1. PrSn3 (Pm-3m): r2SCAN (remark: 4f levels left out) computed band gap 0.00 eV
2. Zr5AlSb2 (I4/mcm): r2SCAN+rVV10 density 7.05 g/cm³, energy above competing phases -47 meV/atom, cohesive energy 5.68 eV/atom, states at Fermi level 0.52 per eV per atom
3. Mo2CoGa2B2 (Cmmm): r2SCAN bulk modulus 222 GPa
4. PtAlP (F-43m): r2SCAN volume 16.4 Å³/atom
5. CaHf2Se4 (P2/m): r2SCAN+rVV10 formation energy -1.66 eV/atom
6. silver bismuth sulfide (Fd-3m): r2SCAN+D4 density-of-states mass of the electrons 1.11 mₑ, electrons' least distance to the next band, among the states near their edge 0.09 eV, electron mass in the lightest direction 0.28 mₑ, electron mass in the heaviest direction 0.28 mₑ, electrons' distance to the next band at their edge 0.24 eV, density-of-states mass of the holes 2.66 mₑ
7. CaAu6P2 (I4/mmm): r2SCAN+rVV10, for the best-conducting or the mean polarisation energy of the lowest plasmon for the best-conducting or the mean polarisation 13.66 eV
8. Li2CoAl3 (P-3m1): r2SCAN magnetic moment 0.00 μB/atom
9. Zr7Ga (C2/c): r2SCAN formation energy -0.12 eV/atom
10. copper monosulfide (P-3m1): a learned potential, harmonic, on a structure that the potential relaxed and DFT didn't lowest optical phonon at Γ (negative if imaginary) by a learned potential -28 cm⁻¹, highest phonon at Γ without the LO shift by a learned potential 492 cm⁻¹, lowest phonon among the waves that double the cell (negative if imaginary) by a learned potential -24 cm⁻¹, most imaginary phonon (negative, or 0 if there is none) by a learned potential -28 cm⁻¹, top of the phonon spectrum by a learned potential 492 cm⁻¹ [experimental value: CuS (hexagonal covellite, P63/mmc): highest zone-centre phonon = 471 cm⁻¹ (film, Raman spectroscopy)]
11. RaSn2P2 (Pnma): r2SCAN formation energy -0.46 eV/atom
12. Tl2ZnBr4 (Pnma): r2SCAN+rVV10 density 5.84 g/cm³, energy above competing phases 11 meV/atom, cohesive energy 2.73 eV/atom
13. CaMg5Sb4 (I-4m2): r2SCAN+rVV10 volume 28.6 Å³/atom
14. Ba2Mg3MnSb4 (P3m1): r2SCAN+rVV10 density 4.67 g/cm³, energy above competing phases 27 meV/atom, cohesive energy 3.33 eV/atom
15. galena (lead(II) sulfide): r2SCAN, averaged at 300 K mean hole mass 0.17 mₑ [experimental value: hole mass = 0.1 m_e (approximate)]
16. α-ThSi2-type lanthanum disilicide: r2SCAN phonon-limited resistivity at 300 K along the best direction in r2SCAN 22.04 μΩ cm, ratio of the highest to the lowest resistivity by direction in r2SCAN 1.08, phonon-limited resistivity at 77 K by Ziman's formula 2.88 μΩ cm, rise of the phonon-limited resistivity with temperature at 300 K in r2SCAN 0.38 % per K, Drude lifetime of the electrons at 300 K in r2SCAN 8.8 fs, plasma energy in r2SCAN 4.96 eV